Simulation summary

Na3BiSb2Te6 in No. 12
functional: PBEsol
remark: doubtful: it relaxed to a cell whose proportions differ from the given one's by over 8%
electron effective mass: 0.13 electron masses

Sn4C3Ge in No. 121
functional: PET-MAD-S 1.6 (machine-learned potential)
formation energy: 0.72 eV per atom

RbLiCd3O4 in Cm
functional: SevenNet-l3i5+D3(BJ) (machine-learned potential)
formation energy: -1.26 eV per atom

InSbS4 in No. 10, under uniaxial strain of -1% in the [010] direction
functional: rVV10
volume: 23.4 Å³ per atom

Ga2AlNP2 in No. 44
functional: r2SCAN
hole mass (harmonic mean over directions): 0.278 m_e

A15 Nb3Sb, -1.2% biaxial strain parallel to (110)
functional: PBEsol
density of states within about 0.2 eV of the Fermi level: 0.580 states/eV per atom
energy relative to the unstrained cell: 5.181 meV/atom
mean in-plane stress, positive in tension: -3.952 GPa

SnS2 in I-42d
functional: HSE06
theoretical band gap: 3.02 eV
lab value: SnS2 (P-3m1): band gap 2.17 eV

MgZnS2 in No. 122, 2 GPa
functional: r2SCAN
volume: 20.5 Å³ per atom

TeO2 in C2/c
functional: rVV10
remark: without LO-TO splitting
highest zone-center phonon: 638 cm⁻¹
lab value: TeO2 (P43212): highest zone-centre phonon 786 cm⁻¹ (single crystal, 85 K, Raman scattering)

ScMgPt2Al in No. 119
functional: HSE06
formation energy: -0.97 eV per atom

PdAg3 in I4/mmm
functional: PBEsol
lowest optical phonon at the zone centre (negative if imaginary): 127.3 cm⁻¹
resistivity from phonons at 300 K (in the basal plane): 1.897 μΩ cm
resistivity from phonons at 300 K (along c): 1.638 μΩ cm
electron-phonon coupling constant λ: 0.090
electrons' mean free path at 300 K: 58.26 nm

Al2Ga2PAsSb2 in No. 38
functional: LDA
bulk modulus: 67 GPa